Simulation summary

## monoclinic barium iodate (Ba(IO3)2) [Cc]
r2SCAN+rVV10 results
formation energy: -1.17 eV per atom
lab value: Ba(IO3)2 (C2/c): formation enthalpy -997.5 kJ/mol (298 K)

## LiZn2Ge [Fm-3m]
r2SCAN results
formation energy: 0.01 eV per atom

## orthorhombic rhodium silicide (Rh5Si3) [Pbam]
PBEsol results
formation energy: -0.81 eV per atom

## orthorhombic Ag2Bi4O6(CO3) [Fmm2]
optB86b-vdW results
formation energy: -1.15 eV per atom

## rhombohedral MgHf3B4C2 [R-3m]
PBEsol results
formation energy: -0.70 eV per atom

## cinnabar-type mercuric selenide [P3221]
r2SCAN+D4 results
formation energy: -0.26 eV per atom
lab value: HgSe (sphalerite, F-43m): formation enthalpy -58.6 kJ/mol

## MgRu2Zn [I4/mmm]
r2SCAN results
formation energy: 0.12 eV per atom

## rhombohedral titanium manganese iron silicide (Ti6MnFe14Si7) [R3]
r2SCAN results
formation energy: -0.45 eV per atom

## CaScC [R3m]
r2SCAN results
formation energy: -0.20 eV per atom

## V2O5 [P42/mbc]
r2SCAN+U results
formation energy: -2.27 eV per atom
lab value: V2O5 (Pmmn): formation enthalpy -370.6 kcal/mol (298.15 K)

## tetragonal potassium samarium oxide (KSmO2) [I41/amd]
r2SCAN+rVV10 results
formation energy: -2.81 eV per atom

## tetragonal beryllium aluminum tin phosphide (BeAl2SnP4) [I-4]
r2SCAN results
formation energy: -0.51 eV per atom

## rhombohedral HfAs2Se2 [R-3m]
r2SCAN+rVV10 results
formation energy: -0.91 eV per atom

## PtAuGa4 [P4/mmm]
r2SCAN results
formation energy: -0.43 eV per atom

## Mg2AsI6Br [P-1]
HSE06 results
formation energy: -0.87 eV per atom

## ZrTe [P4/nmm]
r2SCAN+D4 results
formation energy: -1.01 eV per atom

## tetragonal scandium zirconium nitride (ScZr4N5) [I4/m]
r2SCAN results
formation energy: -2.01 eV per atom

## monoclinic rubidium strontium tin antimonide (RbSr10SnSb9) [Cc]
r2SCAN+rVV10 results
formation energy: -1.14 eV per atom

## rhombohedral technetium nitride (Tc3N2) [R-3m]
r2SCAN results
formation energy: -0.13 eV per atom

## tetragonal magnesium aluminum tin antimonide (MgAl2SnSb4) [I-4]
r2SCAN+rVV10 results
formation energy: -0.20 eV per atom

## rhombohedral silver copper rhodium oxide (AgCuRh2O4) [R-3m]
r2SCAN+U results
formation energy: -0.84 eV per atom

## cubic Mg-Pt-Ga compound Mg4Pt7Ga6 [Im-3m]
r2SCAN results
formation energy: -0.77 eV per atom

## rhombohedral MgSi(BO3)2 [R-3]
r2SCAN+rVV10 results
formation energy: -2.84 eV per atom

## Li2Ta2OSF8 [P4/n]
r2SCANh results
formation energy: -3.17 eV per atom

## hexagonal aluminum tantalum oxide (AlTa3O6) [P6322]
r2SCAN results
formation energy: -2.69 eV per atom

## tetragonal molybdenum rhenium aluminum silicide (MoReAl2Si2) [P4mm]
r2SCAN results
formation energy: -0.42 eV per atom

## K7Th6F31 [R3]
r2SCAN results
formation energy: -4.07 eV per atom

## hexagonal calcium bismuth oxide (Ca4BiO3) [P63/mmc]
rev-vdW-DF2 results
formation energy: -2.47 eV per atom

## orthorhombic magnesium diboride (MgB2) [Cmmm]
r2SCAN results
formation energy: 0.01 eV per atom
lab value: MgB2 (P6/mmm): formation enthalpy -51.5 kJ/mol (calorimetry)

## orthorhombic palladium uranium sulfide (PdU2S4) [Fdd2]
r2SCAN results
formation energy: -1.59 eV per atom

## tetragonal tantalum molybdenum nitride (TaMo2N) [I4/mmm], spin polarization neglected
r2SCAN results
formation energy: -0.51 eV per atom

## hexagonal Y2ScN2Cl [P63/mmc]
r2SCAN results
formation energy: -1.83 eV per atom